Task: estimate the PET-OMat-S (machine-learned potential) result for Ga4PdLa (Cmcm).
Answer: energy of formation -0.6 eV per atom

Q: What does rev-vdW-DF2 give for MoWSnS6 (Cm)?
A: The energy of formation is -0.6 eV per atom.

Task: estimate the PET-MAD-S 1.6+D3(BJ) (machine-learned potential) result for LuFrSe2 (R-3m).
Answer: energy of formation -1.9 eV per atom

Q: What does r2SCAN meta-GGA give for Pd2Rh7Ni (C2)?
A: The energy of formation is 0.1 eV per atom.

Q: What does RPA@r2SCAN give for C40 VSi2 (P6422)?
A: The energy of formation is -0.4 eV per atom.
Experimentally, it has a formation enthalpy of -112 kJ/mol (give or take 0.021, by high-temperature calorimetry).

Task: estimate the PET-OMAD-S (machine-learned potential) result for InTeS2 (R-3m).
Answer: energy of formation -0.3 eV per atom

Q: What does r2SCAN meta-GGA give for Pb3SSe2 (C2/c)?
A: The energy of formation is -0.7 eV per atom.

Task: estimate the PET-OMat-S (machine-learned potential) result for CdSc2S4 thiospinel.
Answer: energy of formation -1.6 eV per atom

Q: What does HSE06 hybrid DFT give for CdCu2GeSe3S (Cm) (remark: doubtful: it includes the strain energy of another functional's geometry)?
A: The energy of formation is -0.5 eV per atom.

Q: What does TM give for AlInBAs3 (Pm) (remark: doubtful: it includes the strain energy of another functional's geometry)?
A: The energy of formation is 0.0 eV per atom.

Task: estimate the DFT (PBEsol) result for Zn2Ba2O2SeTe (P3m1).
Answer: energy of formation -1.7 eV per atom

Task: estimate the BLYP result for WRu3Si2 (P4/mmm) (remark: doubtful: it includes the strain energy of another functional's geometry).
Answer: energy of formation -0.2 eV per atom

Q: What does r2SCAN meta-GGA give for MgYSc (P4/nmm)?
A: The energy of formation is 0.0 eV per atom.

Task: estimate the DFT (PBEsol) result for Hf5N4 (R-3m).
Answer: energy of formation -1.7 eV per atom

Task: estimate the HSE06 hybrid DFT result for Zr3Se4 (C2/m) (remark: doubtful: it includes the strain energy of another functional's geometry).
Answer: energy of formation -1.5 eV per atom

Q: What does MS-B86bl give for TiLiCsF6 (P312) (remark: doubtful: it includes the strain energy of another functional's geometry)?
A: The energy of formation is -3.1 eV per atom.

Q: What does SOGGA give for AuPt2Sr6 (P-31m) (remark: doubtful: it includes the strain energy of another functional's geometry)?
A: The energy of formation is -0.5 eV per atom.

Q: What does HSE06 hybrid DFT give for YCaTeSe (R3m) (remark: doubtful: it includes the strain energy of another functional's geometry)?
A: The energy of formation is -1.8 eV per atom.

Task: estimate the DFT-LDA result for Ca2Cu3Al (P63/mmc) (remark: doubtful: it includes the strain energy of another functional's geometry).
Answer: energy of formation -0.2 eV per atom

Task: estimate the HSE06 hybrid DFT result for LaNi4Si2 (I4/mcm) (remark: doubtful: it includes the strain energy of another functional's geometry).
Answer: energy of formation -0.6 eV per atom

Task: estimate the HSE06 hybrid DFT result for Rb2PdF3Br (Amm2).
Answer: energy of formation -2.1 eV per atom

Q: What does N12 give for Ag3NiCo4 (Cmmm)?
A: The energy of formation is 0.4 eV per atom.

Q: What does HSE06 hybrid DFT give for Au8Ga2Sb (C2/m) (remark: doubtful: it includes the strain energy of another functional's geometry)?
A: The energy of formation is 0.0 eV per atom.

Task: estimate the DFT-LDA result for AlTa2Hf2C3 (P63/mmc).
Answer: energy of formation -0.8 eV per atom